[SG4] Hf5NbIn2 in I4/mmm, (100) surface, 10.8 Å film: theoretical band gap = 0.00 eV
[optB88-vdW] CrRu3 in Pmmn, (001) surface, 4.6 Å film: theoretical band gap = 0.00 eV
[DFT (r2SCAN)] CaCdOS in Pmm2, orthorhombic: theoretical band gap = 1.02 eV
[hybrid DFT (HSE06)] Sr2Ca2SiGe3N4 in Pm, monoclinic: theoretical band gap = 0.00 eV
[hybrid DFT (HSE06)] Na4BaAs2 in R-3m, rhombohedral, (10-11) surface plane, 12.8-Å-thick slab: theoretical band gap = 0.48 eV
[DFT (r2SCAN)] Y2PtGa2, film with its surfaces parallel to the (010) planes, approximately 8 Å thick, indexed in the ordered unit cell, with Pb on the outermost Ga sites: theoretical band gap = 0.00 eV
[N12-SX] MgZn3Ag2F10 in Cm: theoretical band gap = 3.45 eV
[DFT (PBEsol)] Ba4Zn6TlGaSn8 in I-42m, tetragonal: theoretical band gap = 0.00 eV
[DFT (r2SCAN)] YMnPdSi2 in I-4m2, tetragonal, (100) surface plane, 6.0-Å-thick slab: theoretical band gap = 0.00 eV
[hybrid DFT (HSE06)] Rh2Co3Ni in P3m1, trigonal, (11-20) surface plane, 6.4-Å-thick slab: theoretical band gap = 0.00 eV
[hybrid DFT (HSE06)] La3P2S in P-3m1, trigonal: theoretical band gap = 0.00 eV
[r2SCAN+D3(BJ)-ATM] Ba5Se4Te in Immm, orthorhombic, (100) surface plane, 9.4-Å-thick slab: theoretical band gap = 2.19 eV
[PBEsol+DMFT] Hf4ZrCo5 in P4/mmm, tetragonal, (110) surface plane, 4.4-Å-thick slab: theoretical band gap = 0.00 eV
[DFT (r2SCAN)] CuBiS2 in Fdd2, orthorhombic, (100) surface plane, 7.6-Å-thick slab: theoretical band gap = 0.96 eV [experiment: bulk CuBiS2 (Pnma): band gap = 1.65 eV]
[DFT (PBEsol)] GdPtP in P-6m2, hexagonal, (11-20) surface plane, 10.3-Å-thick slab: theoretical band gap = 0.00 eV
[DFT (PBEsol)] AgZnPO4 in I-4, tetragonal, (100) surface plane, 5.1-Å-thick slab: theoretical band gap = 2.24 eV
[HSE12] Ag2CdSiS4 in I-42m, tetragonal, (100) surface plane, 5.5-Å-thick slab: theoretical band gap = 3.77 eV [experiment: bulk Ag2CdSiS4 (Pmn21): band gap = 2.56 eV (powder, diffuse reflectance)]
[DFT (r2SCAN)] CsNiBr3 in P63/mmc, hexagonal: theoretical band gap = 1.87 eV
[DFT (PBEsol)] MgTiIrGa in F-43m, cubic, (110) surface plane, 6.6-Å-thick slab: theoretical band gap = 0.00 eV
[hybrid DFT (HSE06)] Ti6O2N in P42/mnm, tetragonal: theoretical band gap = 0.00 eV
[hybrid DFT (HSE06)] Y5GaGe3 in Cm, monoclinic: theoretical band gap = 0.00 eV
[HISS] MgCd2STe2 in Imm2, (010) surface, 13.2 Å film: theoretical band gap = 2.60 eV
[HSEsol] CsBi2F7, film with its surfaces parallel to the (100) planes, approximately 7 Å thick, indexed in the ordered unit cell, with Cl on the outermost F sites: theoretical band gap = 4.58 eV
[hybrid DFT (HSE06)] TiVMo2N4 in P-6m2, hexagonal: theoretical band gap = 0.00 eV